First-principles data

In2Hf2O7 [#12], fixed Ga2Hf2O7 cell by evGW0@PBEsol -> calculated energy gap 3.2 eV
carbon [#12], +0.5% uniaxial deformation along [100] by DFT (LDA) -> calculated energy gap 3.6 eV; vs experiment: unstrained C (phase not stated): band gap 5.5 eV (293 K, insulating carbon)
CaIn2Sb [#123], fixed CaIn2Bi cell by HLE17 -> calculated energy gap 0.0 eV
V2MoGe2 [#127], (110) plane strained biaxially by -1% by DFT-r2SCAN -> lattice constant a 6.583 Å, c 3.274 Å, D_calc 8.034 g/cm³, mean nearest-neighbour distance 2.493 Å, minimum first-shell distance around Mo 2.546 Å, maximum first-shell bond length around molybdenum 2.575 Å
C6H6BIO2 [P-1], at 1.5 GPa by r2SCAN+D3(BJ) -> atomic volume 11 Å³ per atom; vs experiment: C6H6BIO2 (P-1) at ambient pressure: volume 12.37 Å³/atom (193 K, diffraction)
Ge3Si3N8 [#5], fixed Sn3Si3N8 cell by revPBE0 -> calculated energy gap 3.5 eV
Zn2TlAlCl4 [#8], fixed Hg2TlAlCl4 cell by optB86b-vdW -> calculated energy gap 1.1 eV
Sc5Co4Sb [P4/mmm] by SevenNet-l3i5 (machine-learned potential) -> Voigt–Reuss–Hill shear modulus 19.43 GPa, Hill Young's modulus EH 54.88 GPa, single-crystal elastic constant C11 147.0 GPa, single-crystal elastic constant C12 81.10 GPa, single-crystal elastic constant C13 79.67 GPa, single-crystal elastic constant C33 162.0 GPa